DFT results

1. Cu2O (Pn-3m), Cl substituting for O, 1 in 8: PBE lattice constant a 4.404 Å, mean distance from the doped site to its 4 nearest neighbours 2.218 Å, change in volume per atom 7.557 %
2. zinc-blende CdTe (F-43m), Sb substituting for Cd, 1 in 16: PBEsol (remark: doubtful) net spin moment of the cell 0.926 μB
3. Cd4SeS2Te (Pm): PBE calculated band gap 0.35 eV
4. SrZrO3 (Pnma): SevenNet-l3i5 (machine-learned potential) formation energy -3.25 eV per atom; vs observed: formation enthalpy = -1767.3 kJ/mol (298 K)
5. monoclinic ZrTiO4 (zirconium titanate) (P21), (001) surface, 10.3 Å thick: vdW-DF-C09 (remark: doubtful: it includes the strain energy of another functional's geometry) surface energy 2.63 J/m²
6. monoclinic HfZrSe2Te2 (Cm), two-dimensional crystal, N = 2 layers: rev-vdW-DF2 density of states within about 0.2 eV of the Fermi level 0.174 states/eV per atom
7. ZnH2O2, neutral H vacancy in a sheet, 35-atom cell: HSE06@PBE calculated widest gap near the Fermi level 2.251 eV, calculated gap between filled and empty levels 1.814 eV, net spin moment of the cell 1 μB, largest spin moment on one atom 0.397 μB
8. tetragonal ScV4N5 (P4/mmm): HSE06 calculated band gap 0.00 eV
9. orthorhombic PtGe2 (platinum digermanide) (Pnnm), (100) surface, 8.6 Å thick: PBEsol density of states within about 0.2 eV of the Fermi level 0.640 states/eV per atom
10. cubic SmCd (Pm-3m): WC magnetic moment 3.01 μB per atom; vs observed: saturation moment per atom = 0.025 μB (polycrystal, 77 K, magnetization)
11. AlGa2N3 (Imm2): SevenNet-l3i5 (machine-learned potential) formation energy -0.82 eV per atom
12. monoclinic TaNbW2Te8 (Pm): PBE density of states within about 0.4 eV of the Fermi level 0.371 states/eV per atom
13. monoclinic Y2GeSiO7 (Cm), substitutional chlorine impurity at the oxygen site (site 5 of 5), 1 of 21 replaced: revPBE calculated widest gap near the Fermi level 2.716 eV, calculated gap between filled and empty levels 0.493 eV
14. trigonal Ge3N4 (germanium(IV) nitride) (P31c), substitutional carbon impurity at the nitrogen site (site 4 of 4), 1 of 16 replaced: HSE06@PBE (remark: doubtful) calculated widest gap near the Fermi level 2.473 eV
15. chalcopyrite zinc germanium arsenide, neutral zinc-site vacancy, 32-atom supercell, elemental reference states: PBE formation energy 2.02 eV
16. TiWTe8 (P422), (100) surface, 6.4 Å film: PET-MAD-S 1.6 (machine-learned potential) surface energy 0.06 J/m²